Calculated properties

Task: estimate the DFT (r2SCAN) result for FeTeO3F (space group P2_1/c).
Answer: net moment 0.00 μB/atom

Q: What does DFT (r2SCAN) give for RuCo2NiSi8 (space group C2/m) (under biaxial strain of +2% in the (100) plane)?
A: The volume is 13.5 Å³/atom.

Q: What does rVV10 give for WMoS2Te2 (space group P-6m2)?
A: The lowest optical phonon at the zone centre (negative if imaginary) is 26.97 cm⁻¹.

Task: estimate the DFT-PBE result for wurtzite CdO (space group P63mc) (remark: doubtful).
Answer: shear modulus (Hill average) 17.99 GPa, Young's modulus (Hill average) 50.64 GPa, elastic constant C11 121.9 GPa, elastic constant C12 86.24 GPa, elastic constant C13 76.51 GPa and elastic constant C33 103.0 GPa

Task: estimate the PBE+D3(BJ) result for Hf3Zr2Se10 (space group P-3m1) (under biaxial strain of -0.5% in the (0001) plane).
Answer: volume 24.1 Å³/atom

Task: estimate the DFT-PBEsol result for CoAg (space group P-6m2).
Answer: net moment 0.86 μB/atom

Task: estimate the DFT (r2SCAN) result for MgAl2HfO6 (space group P4/mmm).
Answer: energy of formation -2.91 eV/atom

Task: estimate the DFT-PBEsol result for Si2GeSn (space group P-4m2) (uniaxial strain ∥ [001]: -2%).
Answer: energy relative to the unstrained cell 2.625 meV/atom and uniaxial stress, positive in tension -1.668 GPa

Q: What does HSE06@PBE give for HgZnS2 (space group P3m1)?
A: The computed band gap is 1.30 eV.

Q: What does r²SCAN+rVV10 give for PdN6H12O4 (space group C2/m) (under biaxial strain of +3.6% in the (001) plane)?
A: The computed smallest direct gap is 0.282 eV.

Q: What does PET-MAD-S 1.6+D3(BJ) (machine-learned potential) give for HgZn5Te6 (space group Cm) (-2% biaxial strain in the (100) plane)?
A: The volume is 28.2 Å³/atom.

Q: What does optB88-vdW give for SrSnCSe (space group R3m) (external pressure of 2 GPa) (remark: doubtful)?
A: The density of states within about 0.2 eV of the Fermi level is 0.342 states/eV per atom.

Task: estimate the PET-OMat-S (machine-learned potential) result for ThRu3Si2 (space group P6/mmm) (under biaxial strain of +1% in the (11-20) plane).
Answer: energy relative to the unstrained cell 3.937 meV/atom and mean in-plane stress, positive in tension 3.569 GPa

Task: estimate the PET-OMAD-S (machine-learned potential) result for Ti2NbCN2 (space group Amm2) (under biaxial strain of +0.5% in the (100) plane).
Answer: energy relative to the unstrained cell 0.984 meV/atom and mean in-plane stress, positive in tension 3.067 GPa

Q: What does DFT-PBEsol give for ferroelectric LiTaO3 (space group R3c) (+1.5% biaxial strain in the (0001) plane)?
A: The energy relative to the unstrained cell is 2.921 meV/atom and the mean in-plane stress, positive in tension is 3.310 GPa.

Q: What does DFT-PBEsol give for NbMo (space group Pm-3m)?
A: The bulk modulus is 233 GPa.

Task: estimate the DFT-PBEsol result for Ba2CaTa3O9 (space group P4/mmm).
Answer: volume 13.2 Å³/atom

Task: estimate the DFT (r2SCAN) result for AuAg9InSn (space group P4mm).
Answer: density of states within about 0.4 eV of the Fermi level 0.279 states/eV per atom

Q: What does HSE06@PBE give for W2Mo2Se5Te3 (space group P3m1) (remark: doubtful: the k-points may have missed a band edge, or a crossing of bands)?
A: The computed smallest direct gap is 1.161 eV.

Q: What does DFT-PBEsol give for MnCo3PbGa3 (space group R3) (under biaxial strain of +2% in the (0001) plane)?
A: The net moment is 0.62 μB/atom.

Task: estimate the GFN1-xTB (tight binding) result for B4N3P (space group Cm) ([010], [100] shear strain component = +3.6%).
Answer: hole mass (harmonic mean over directions) 0.545 m_e, energy relative to the unstrained cell 6.116 meV/atom and shear stress 7.316 GPa

Experiment gives SrCl2 (Fm-3m) a band gap of 7.5 eV (Cl K and L2).
Task: estimate the hybrid DFT (HSE06) result for SrCl2 (space group P4_2/mnm).
Answer: computed band gap 6.65 eV

When ZrO2 (monoclinic, P21/c) is measured, the smallest direct gap is 5.3 eV (electron energy loss spectroscopy).
Q: What does HSE06@PBE give for ZrO2 (space group Pca2_1)?
A: The computed smallest direct gap is 6.092 eV.

Task: estimate the DFT-PBEsol result for NbSiC2 (space group P3m1).
Answer: volume 12.1 Å³/atom

Q: What does PET-OMat-S (machine-learned potential) give for CoVSi2 (space group P4/mmm)?
A: The volume is 11.8 Å³/atom.

Task: estimate the DFT-PBEsol result for Zn7S4Se3 (space group R3m) (R3m configuration, 29% heteroatomic pairs) (remark: doubtful).
Answer: lattice constant c 66.39 Å

Q: What does DFT (r2SCAN) give for BaSnTi2O6 (space group P4/mmm) (remark: doubtful)?
A: The hole mass (harmonic mean over directions) is 1.484 m_e.

Task: estimate the DFT (LDA) result for PtCu3Al8 (space group C222) (remark: doubtful: it includes the strain energy of another functional's geometry).
Answer: energy of formation -0.32 eV/atom

Task: estimate the WC result for Sn7SiC8 (space group P3m1) (on the lattice of Ge7SiC8).
Answer: density of states within about 0.4 eV of the Fermi level 0.178 states/eV per atom

Task: estimate the MS2 result for a sheet of Bi2Br2ClI3 (remark: doubtful).
Answer: ionization energy 6.98 eV

Q: What does PW91 give for BaHfGeCl (space group R3m)?
A: The density of states within about 0.2 eV of the Fermi level is 0.623 states/eV per atom and the mean Fermi velocity is 3.458 10⁵ m/s.

Q: What does HSEsol give for CSiO4 (space group Imm2)?
A: The computed band gap is 7.33 eV.